Crystal, Symmetry, System, Theory, Result, experimental value
B1 CaSe, -, -, RPBE, heat of formation -1.95 eV/atom, formation enthalpy -364 kJ/mol (cubic)
BeSO4, I-4, -, r²SCAN+D4, heat of formation -2.02 eV/atom, formation enthalpy -1197 kJ/mol (298 K)
zinc-blende HgSe, -, -, revTPSS, bulk modulus K 46 GPa, "bulk modulus 51.6 GPa (zinc blende, high-pressure elastic constant measurement)"
Na2Ta4O11, R-3c, -, DFT (LDA), heat of formation -3.06 eV/atom, -
EuO, Fm-3m, -, revPBE+D3, magnetic moment per atom 3.48 μ_B/atom, "saturation moment per atom 3.5 μB (NaCl type, 0 K)"
AlAs, -, -, revPBE+D3, aggregate shear modulus 40.6 GPa; isotropic Young's modulus 103 GPa; isotropic transverse contraction ratio 0.274; elastic tensor component C11 111 GPa; elastic tensor component C12 58.4 GPa; elastic tensor component C13 58.4 GPa, "shear modulus 42.4 GPa, Young's modulus 116 GPa, Poisson's ratio 0.27, C11 119.9 GPa (zincblende), C12 57.2 GPa (zinc blende, 300 K)"
pyrite FeS2, Pa-3, -, PBE0, calculated bandgap energy 3.47 eV, -
MnBr2, P-3m1, -, DFT-r2SCAN, a-axis lattice constant 3.863 Å; unit-cell parameter c 6.527 Å, a = 3.868 Å (CdI2 type)
B2 NiGa, Pm-3m, -, DFT-PBEsol, a-axis lattice constant 2.873 Å, a = 2.88 Å (CsCl type)
Fe3Al2Si3O12, Ia-3d, -, r²SCAN+U, spin moment at the Fe site 3.56 Bohr magnetons, -
enargite-type Cu3PS4, -, -, MS2, a-axis lattice constant 7.210 Å; b-axis lattice constant 6.287 Å; unit-cell parameter c 6.037 Å, "a = 7.282, b = 6.339, c = 6.075 Å (diffraction, on the paper's own axes)"
Cs2CdSn3Se8, P212121, -, rVV10, a-axis lattice constant 8.040 Å; b-axis lattice constant 12.669 Å; unit-cell parameter c 18.761 Å, "a = 7.934, b = 12.734, c = 18.539 Å (293 K, diffraction, on the paper's own axes)"
hashemite (BaCrO4), -, -, vdW-DF-cx, mean atomic volume 15.1 Å³ per atom, volume 15.38 Å³/atom (diffraction)
Mg48Si34O85(OH)62, Pm, -, PBE0, a-axis lattice constant 7.347 Å; b-axis lattice constant 9.245 Å; unit-cell parameter c 43.458 Å; unit cell parameter beta 91.30 °, -
Td-WTe2, -, -, PBE+U, magnetic moment per atom 0.00 μ_B/atom, -
chalcopyrite AgInSe2, I-42d, on the r2SCAN+rVV10 structure, DFT-HSE06, calculated bandgap energy 0.91 eV, "band gap 1.24 eV (chalcopyrite, direct)"
CeOs4P12, Im-3, -, B3LYP, calculated min. direct gap 0.63 eV, "optical gap 0.3 eV (filled skutterudite, optical)"
half-Heusler HfNiSn, F-43m, -, rVV10, mean atomic volume 19.4 Å³ per atom, volume 18.77 Å³/atom (diffraction)
orpiment (As2S3), P21/c, -, r²SCAN0, calculated bandgap energy 3.97 eV, band gap 2.5 eV (monoclinic)
Sr2CuO2Cl2, I4/mmm, -, DFT (LDA), mean atomic volume 16.4 Å³ per atom, volume 17.63 Å³/atom (diffraction)
orthorhombic EuMnO3, -, -, PBE+D3, spin moment at the Eu site 6.26 Bohr magnetons; spin moment at the Mn site 2.72 Bohr magnetons, -
EuBiW2O9, Pnma, -, PBE+U, heat of formation -2.34 eV/atom, -
calcite-type FeBO3, -, -, BEEF-vdW, a-axis lattice constant 4.679 Å; unit-cell parameter c 14.731 Å, "a = 4.626, c = 14.493 Å (rhombohedral calcite structure, single crystal)"
helvine (Be3Mn4Si3O12S), -, -, PBE+U, mean atomic volume 12.8 Å³ per atom, volume 12.14 Å³/atom (diffraction)